Calculated properties

## cubic InMgLa<sub>2</sub> (space group F-43m)
r2SCAN results
volume: 31.2 Å³/atom

## trigonal AlGeSe (space group P-3m1)
an optimally tuned hybrid (PBE-based) results
tuned share of exact exchange at short range: 24.9 %
spread of the Wannier function that it's tuned on: 2.28 Å²

## orthorhombic RuBi<sub>2</sub>O<sub>5</sub> (space group Immm)
r2SCAN+rVV10 results
largest atomic moment: 0.81 μB
magnetisation: 0.00 T
lead of parallel spins over the best other order: -141 meV per magnetic atom

## monoclinic Mo<sub>5</sub>O<sub>14</sub>Cl<sub>2</sub> (space group Cm)
r2SCAN+rVV10 results
volume: 14.6 Å³/atom

## monoclinic W<sub>2</sub>ZrO<sub>7</sub> (space group Cm)
a learned potential, on a structure that the potential relaxed and DFT didn't results
volume by a learned potential, on a structure that it relaxed and DFT didn't: 13.53 Å³ per atom
formation energy by a learned potential, on a structure that it relaxed and DFT didn't: -2.512 eV per atom
energy above rivals by a learned potential, on a structure that it relaxed and DFT didn't: 138 meV per atom

## tetragonal ZrK<sub>2</sub>Rb<sub>2</sub>Po<sub>4</sub> (space group P-42c)
r2SCAN results
density: 4.56 g/cm³
energy above competing phases: -8 meV/atom
cohesive energy: 3.01 eV/atom

## CaLaMgTaO6 (space group P21)
r2SCAN results
density: 6.46 g/cm³
energy above competing phases: -27 meV/atom
cohesive energy: 6.68 eV/atom

## monoclinic Sn<sub>5</sub>AlCa (space group C2/m)
r2SCAN results
density: 5.01 g/cm³
energy above competing phases: 42 meV/atom
cohesive energy: 3.33 eV/atom
states at Fermi level: 0.10 per eV per atom

## trigonal ScSiO<sub>3</sub> (space group P-31m)
r2SCAN results
formation energy: -3.16 eV/atom

## triclinic MnCuLa<sub>2</sub>O<sub>6</sub> (space group P-1)
r2SCAN+U results
formation energy: -2.71 eV/atom

## hexagonal VTlF<sub>3</sub> (space group P6<sub>3</sub>/mmc)
r2SCAN results
largest atomic moment: 2.15 μB
magnetisation: 0.00 T
lead of parallel spins over the best other order: -130.6 meV per magnetic atom

## tetragonal Co<sub>8</sub>Tl<sub>3</sub>KS<sub>8</sub> (space group P4/mmm)
r2SCAN results
density: 6.12 g/cm³
energy above competing phases: 45 meV/atom
cohesive energy: 3.90 eV/atom
states at Fermi level: 0.40 per eV per atom

## monoclinic silver(I) selenite (Ag<sub>2</sub>SeO<sub>3</sub>) (space group P2<sub>1</sub>/c), (011) slab
r2SCAN+rVV10 results
ionization energy: 5.41 eV

## zincblende cobaltous oxide
r2SCAN+U results
volume: 11.9 Å³/atom
lab value: CoO (Fm-3m): volume 9.68 Å³/atom (diffraction)

## trigonal In<sub>3</sub>P<sub>2</sub> (space group P3m1)
r2SCAN+rVV10 results
density: 5.17 g/cm³
energy above competing phases: 52 meV/atom
cohesive energy: 3.24 eV/atom
states at Fermi level: 0.19 per eV per atom

## Sn3Ge (space group P-4m2)
r2SCAN results
volume: 32.0 Å³/atom

## MnIrAl (space group P4/mmm)
r2SCAN results
density: 10.91 g/cm³
energy above competing phases: 34 meV/atom
cohesive energy: 5.33 eV/atom
states at Fermi level: 0.34 per eV per atom

## orthorhombic Al<sub>2</sub>Be<sub>6</sub>Mn (space group Imm2)
r2SCAN results
density: 3.13 g/cm³
cohesive energy: 3.83 eV/atom
states at Fermi level: 0.204 per eV per atom

## Co3Pd4B3 (space group P63mc)
r2SCAN results
largest atomic moment: 1.57 μB
magnetisation: 0.47 T
size of the spin polarisation at Fermi level: 5 %
lead of parallel spins over the best other order: 12.8 meV per magnetic atom

## monoclinic GaY<sub>2</sub>LaO<sub>6</sub> (space group Cm)
r2SCAN results
theoretical least direct gap: 4.46 eV

## monoclinic SnTl<sub>4</sub>S<sub>3</sub> (space group Cm)
r2SCAN+rVV10 results
bulk modulus: 22 GPa

## orthorhombic GaFeMn<sub>2</sub> (space group Imm2)
r2SCAN results
largest atomic moment: 3.33 μB
magnetisation: 0.00 T
size of the spin polarisation at Fermi level: 0.00 %
lab value: GaFeMn2 (tetragonal Heusler (D0_22-type), I4/mmm): saturation moment per atom 0.1775 μB (5 K, magnetometry)

## Nb6VGe (space group Pm-3)
r2SCAN results
bulk modulus: 178 GPa

## NiTcO3 (space group R3c)
r2SCAN+U results
density: 6.51 g/cm³
energy above competing phases: 33 meV/atom